Calculated properties

Calculations on ordered Sr$_{2}$Mg$_{0.5}$Zn$_{0.5}$Sb$_{2}$ (Cm) ((001)-plane biaxial strain: +0.75%) with GW (G₀W₀@PBEsol) yield a calculated band-gap energy of 1.17 eV.
Calculations on Hg2Zn5S7 (I-4m2) (-2% biaxial strain in the (001) plane) with PBEsol yield a calculated band-gap energy of 0.71 eV.
When Ni3Sn (P63/mmc) at ambient pressure is measured, the band gap is 0 eV (metallic, no gap). Calculations on hexagonal Ni$_{3}$Sn (4 GPa) with HSE06 yield a calculated band-gap energy of 0.00 eV.
Calculations on MnIr4Ge6 (I-42m) (on the lattice of MnCo4Ge6) with vdW-DF-cx yield a calculated band-gap energy of 0.00 eV.
With HSE06, we obtain for CrZn$_{3}$ (I4/mmm) (non-spin-polarized) a calculated band-gap energy of 0.00 eV.
With MS1, we obtain for MnFe8Pd3 (Pmmm) a calculated band-gap energy of 0.00 eV.
Calculations on Ca2ZnWO6 (R3) with r²SCAN yield a calculated band-gap energy of 3.61 eV.
Calculations on Ti$_{3}$HfNb$_{2}$GeSi$_{2}$ (Amm2) with mTASK yield a calculated band-gap energy of 0.00 eV.
Calculations on BaSr$_{2}$FeO$_{5}$ (Immm) (non-spin-polarized) with HSE06 yield a calculated band-gap energy of 0.00 eV.
Calculations on TiIr$_{2}$Ni (I-4m2) with GAM yield a calculated band-gap energy of 0.00 eV.
With r²SCAN, we obtain for In$_{2}$Ga$_{2}$ZnCuO$_{8}$ (Pm) (+1% uniaxial strain parallel to [010]) a calculated band-gap energy of 0.15 eV.
Calculations on FeBi$_{3}$O$_{7}$ (C222$_{1}$) with PBEsol+DMFT (remark: not the ground state) yield a calculated band-gap energy of 0.28 eV.
When unstrained PdTe (P63/mmc) is measured, the band gap is 0 eV (a metal, no gap). Calculations on kotulskite (palladium monotelluride) (P6$_{3}$/mmc) (strained +1.12% in shear between [1-100] and [0001]) with HSE06 yield a calculated band-gap energy of 0.00 eV.
With evGW0@r2SCAN, we obtain for TlVF$_{8}$ (Amm2) (+2% uniaxial strain parallel to [001]) a calculated band-gap energy of 4.60 eV.
With optPBE-vdW, we obtain for rhombohedral KNbO3 (R3m) a calculated band-gap energy of 2.36 eV.
With HSE12s, we obtain for Rb$_{2}$LaReN$_{4}$ (I-4) (0.5 GPa) a calculated band-gap energy of 2.91 eV.
Calculations on CoIrNi$_{4}$Zn$_{2}$C$_{2}$ (I4/mmm) with HSE06 yield a calculated band-gap energy of 0.00 eV.
With r2SCANh, we obtain for Sn$_{2}$GeC (I-42d) a calculated band-gap energy of 0.50 eV.
Calculations on Pb4CdTe5 (C2/m) with PBEsol yield a calculated band-gap energy of 0.20 eV.
With SOGGA, we obtain for AlB2-type zirconium boride (uniaxial ε_[1-100] = -3%, ε$_{⊥}$ = 0) a calculated band-gap energy of 0.00 eV.
With HSE06, we obtain for Cs2InBiI6 (#225) (under biaxial strain of +1.5% in the (111) plane) a calculated band-gap energy of 1.03 eV.
Experiment gives YTaO4 (P2/c) a band gap of 5.1 eV (powder, absorption edge and luminescence excitation). Calculations on yttrium orthotantalate (Cmc2$_{1}$) with r2SCAN+rVV10 yield a calculated band-gap energy of 4.06 eV.
With revTPSS, we obtain for In$_{5}$N$_{2}$P$_{2}$Sb (I-4m2) a calculated band-gap energy of 0.00 eV.
Calculations on Pb2MgS3 (Amm2) with PBEsol yield a calculated band-gap energy of 0.43 eV.
With DD-r2SCANH+SOC, we obtain for ordered WS$_{1.5}$Se$_{0.5}$ (R3m) ((0001)-plane biaxial strain: -2.4%) a calculated band-gap energy of 1.33 eV.
With PBEsol, we obtain for C$_{13}$P$_{2}$ (R-3m) a calculated band-gap energy of 1.34 eV.
With HSE06, we obtain for Zr$_{3}$AlO (Cmcm) ((001)-plane biaxial strain: +0.5%) a calculated band-gap energy of 0.00 eV.
With HSE06, we obtain for Cu$_{3}$BiS$_{4}$ (I-42m) a calculated band-gap energy of 0.00 eV.
With HSE06+D3(BJ), we obtain for C$_{8}$H$_{4}$I$_{2}$O$_{2}$ (C2/c) (at the lattice parameters of C$_{8}$H$_{4}$Br$_{2}$O$_{2}$) a calculated band-gap energy of 4.35 eV.
Calculations on C$_{10}$H$_{14}$O$_{4}$Pt (P-1) (4 GPa) with HSE06+D3 yield a calculated band-gap energy of 3.35 eV.
With HSE06, we obtain for ScCu$_{5}$Sb (P4/mmm) a calculated band-gap energy of 0.00 eV.
Calculations on Cs$_{4}$RbCuSb$_{2}$ (R-3m) (uniaxial ε_[1-100] = +2%, ε$_{⊥}$ = 0) with HSE06 yield a calculated band-gap energy of 1.11 eV.